DFT results

| formula | space group | case | method | remark | result | experimental value |
|---|---|---|---|---|---|---|
| 2H-SiC | P63mc | +3.38% shear strain between [0001] and [1-100] | revPBE | - | static dielectric constant ε_0 11 | unstrained SiC (phase not stated): static permittivity = 9.7 (298 K) |
| hexagonal AuBi₂ | P6/mmm | - | SevenNet-l3i5 (machine-learned potential) | - | mean atomic volume 28 Å^3/atom | - |
| orthorhombic RbScHf₂O₆ | Amm2 | under 5 GPa | r²SCAN | - | lattice parameter a 8.088 Å; b 5.643 Å; c 5.864 Å; ρ 7.240 g/cc; average nearest-neighbour interatomic distance 2.082 Å; shortest center-to-vertex distance in the Hf coordination polyhedron 2.004 Å | - |
| orthorhombic Pb₃CdSn₂S₆ | Cmmm | (100) in-plane biaxial strain of +0.75% | r²SCAN | - | d_max from Pb to its first coordination shell 3.268 Å; out-of-plane strain ε_⊥ for the (100) orientation -0.218 % | - |
| orthorhombic InGa₂N₂Sb | Imm2 | - | GGA-PBE | - | near-Fermi-level density of states (DOS, window half-width ≈ 0.2 eV) 0.186 states/eV per atom | - |
| tetragonal IrRhAl₂ | P4/mmm | +2% biaxial strain parallel to (001), zero out-of-plane strain | GGA-PBEsol | without LO-TO splitting | top zone-centre optical mode 401 cm⁻¹ | - |
| Ba3HfTi2O9 | Pmm2 | +2.4% biaxial strain in the (100) plane | r²SCAN | doubtful | harmonic mean of the directional hole effective masses 1.396 m₀ | - |
| InN | P63/mmc | - | RPBE | doubtful: it includes the strain energy of another functional's geometry | E − E_WZ 397.3 meV per atom | - |
| Cu3Au-type TiPt₃ | - | - | SevenNet-0 (machine-learned potential) | - | Hill-averaged shear modulus G_H 57.15 GPa; polycrystalline Young's modulus (Hill) 158.6 GPa; C11 299.8 GPa; C12 202.3 GPa; C44 63.58 GPa; Poisson's ratio (Hill) 0.387 | - |
| CuPt-ordered Ga2PAs | R3m | +2% biaxial strain in the (0001) plane | SCAN | - | E_strain 9.764 meV per atom; direction-averaged in-plane stress σ_ip (positive for tension) 3.516 GPa | - |
| tetragonal FeCo₇ | P4/mmm | - | MACE-MPA-0 (machine-learned potential) | - | formation energy per atom 0.0 eV/atom | - |
| tetragonal Li₅AgO₂S | P4/mmm | +0.75% uniaxial deformation along [100] | optB88-vdW | - | mean atomic volume 14 Å^3/atom | - |
| La2ZnMo3O10 | I-4m2 | on the lattice of La2ZnTi3O10 | TPSS | - | near-Fermi-level density of states (DOS, window half-width ≈ 0.4 eV) 0.485 states/eV per atom | - |
| Zr7NiSi8 | Pm | - | DFT-LDA | - | near-Fermi-level density of states (DOS, window half-width ≈ 0.4 eV) 0.465 states/eV per atom | - |
| monoclinic KInH₂Se₂ | Pm | - | GGA-PBEsol | - | mean atomic volume 22 Å^3/atom | - |
| tetragonal ScGaAl₂N₄ | P4/mmm | - | AM05 | - | harmonic mean of the directional hole effective masses 0.298 m₀ | - |
| monoclinic In₂AlAs₃ | Pm | -1.2% uniaxial deformation along [100] | MACE-MPA-0 (machine-learned potential) | - | E_strain 0.799 meV per atom; axial stress under uniaxial loading (tensile positive) -0.777 GPa | - |
| MoReS₃Se | - | free-standing 2D crystal, uniaxial Δa/a_0 = +1.5%, with a the shortest lattice vector | DFT-LDA | - | calculated bandgap 0.0 eV | - |
| orthorhombic Ta₂NbC₃ | Ima2 | same cell size and shape as Ta₂NbN₃ | DFT-LDA | - | near-Fermi-level density of states (DOS, window half-width ≈ 0.4 eV) 0.571 states/eV per atom | - |
| orthorhombic ZrTiO₄ | P2₁2₁2 | (010) in-plane biaxial strain of -1% | GGA-PBE | - | lattice parameter a 4.718 Å; b 5.178 Å; c 5.647 Å; ρ 4.889 g/cc; average nearest-neighbour interatomic distance 1.963 Å; shortest center-to-vertex distance in the Zr coordination polyhedron 2.031 Å | unstrained ZrTiO4 (orthorhombic, Pbcn): density = 5.06 g/cm³ |
| CdAsTe3 | C2/m | - | PBE+D3(BJ) | - | formation energy per atom 0.0 eV/atom | - |
| cinnabar HgTe | P3121 | at 3 GPa | PW91 | - | lowest zone-centre optic mode frequency (negative when imaginary) 34.70 cm⁻¹ | - |
| bcc Fe | Im-3m | +2.25% uniaxial strain along [110], other dimensions held | DFT-LDA | - | magnetic moment 2.0 μ_B/atom | unstrained Fe (bcc, Im-3m): saturation moment per atom = 2.2 μB |
| Ru3Ir2Co | C2/m | +1% biaxial strain in the (100) plane | GGA-PBEsol | - | lattice parameter a 8.775 Å; b 2.686 Å; c 7.504 Å; ρ 15.56 g/cc; average nearest-neighbour interatomic distance 2.611 Å; shortest center-to-vertex distance in the Co coordination polyhedron 2.601 Å | - |